Computed values

Crystal, Space group, System, Method, Remark, Result, experimental value
NiMg2S2O6F8, No. 12, (001) face, r2SCAN+rVV10, -, semi-local DFT ionization potential (IP) 8.35 eV; χ (semilocal DFT) 7.20 eV, -
La4SnBiON, Pmn21, (120) surface, r2SCAN, -, ΔE_ads of undissociated NH3 at the r²SCAN level -0.96 eV, -
orthorhombic YF3, -, -, r2SCAN, -, volume 12.0 Å^3/atom, volume 11.96 Å³/atom (diffraction)
ScAl2N3, Immm, -, r2SCAN, -, E_f -1.58 eV atom⁻¹, -
Cu49Ni2Ge6, No. 8, (001) face, RPBE, -, adsorption energy of atomic hydrogen at the GGA-RPBE level -0.34 eV; OH adsorption energy (RPBE) -0.10 eV; ΔE(*H) − ΔE(*OH) (GGA-RPBE) -0.24 eV, -
GaTe, No. 160, -, DD-r2SCANH with spin-orbit coupling, -, calculated E_g 1.04 eV, "GaTe (layered, C2/m): band gap 1.8 eV (0 K)"
Ni2CaBaLi3K3Cs2As4S4, No. 2, -, r2SCANh, -, calculated E_g 1.43 eV, -
K2Sr14Ge3Te9, P2, -, r2SCAN+rVV10, -, magnetic moment per atom 0.00 Bohr magnetons per atom, -
Al2Ir6Sc6CsTe2, No. 115, -, r2SCAN, -, volumetric mass density 8.61 g/cc; ΔE vs. competing phases 30 meV atom⁻¹; cohesive energy (E_coh) 5.82 eV atom⁻¹; density of states at the Fermi level 0.32 per eV per atom, -
IrScSr4Sb2O12, No. 148, -, HSE06, -, calculated E_g 2.58 eV, -
PbS, No. 166, -, rev-vdW-DF2, -, E_f -0.56 eV atom⁻¹, "PbS (galena, Fm-3m): formation enthalpy -24 kcal/mol (298 K)"
Al2Y11Ge8, No. 139, -, r2SCAN, -, modulus of elasticity in shear 45 GPa; elastic modulus 112 GPa, -
ReTiN3, No. 63, -, r2SCAN, -, E_f -0.71 eV atom⁻¹, -
SiCl2, No. 63, -, r2SCAN+rVV10, -, magnetic moment per atom 0.00 Bohr magnetons per atom, -
IrNi, No. 62, -, r2SCAN, -, volumetric mass density 16.51 g/cc; ΔE vs. competing phases 75 meV atom⁻¹; cohesive energy (E_coh) 5.83 eV atom⁻¹; density of states at the Fermi level 1.13 per eV per atom, -
HfMnLi2O4, No. 91, "neutral O vacancy, O-rich", r2SCAN+U, -, formation energy E_f 6.49 eV, -
Sc3As5O12, No. 217, -, r2SCAN, -, volume 13.0 Å^3/atom, -
Ti5V7O28, R3, -, r2SCAN+U, -, E_f -2.61 eV atom⁻¹, -
Ga4ZnPtIr5Mg, No. 44, (010) face, r2SCAN, "on the MgIrPtZn side of (010), with the saddle 0.02 eV below the gas", dissociative adsorption barrier of gas-phase H2O (r2SCAN) 0.00 eV, -
BN, No. 186, start: r²SCAN, G0W0@r2SCAN, -, minimum direct gap from r²SCAN-based G₀W₀ 9.98 eV; direct QP gap minus fundamental QP gap (G_0W_0 from r2SCAN) 2.21 eV, "BN (hexagonal layered, P63/mmc): smallest direct gap 6.36 eV (film, 300 K, photocurrent excitation spectroscopy)"
SnZnTl2S4, No. 121, -, G0W0 with spin-orbit coupling, -, calculated E_g 1.56 eV, -
Na2WO4, Fd-3m, -, r2SCAN, -, volume 13.4 Å^3/atom, "volume 13.59 Å³/atom (298 K, diffraction)"
Ba8K4SbAs3O4, No. 1, -, r2SCAN+rVV10, -, E_f -1.72 eV atom⁻¹, -
VAl2O4, No. 51, -, r2SCAN+U, -, magnetic moment per atom 0.00 Bohr magnetons per atom, -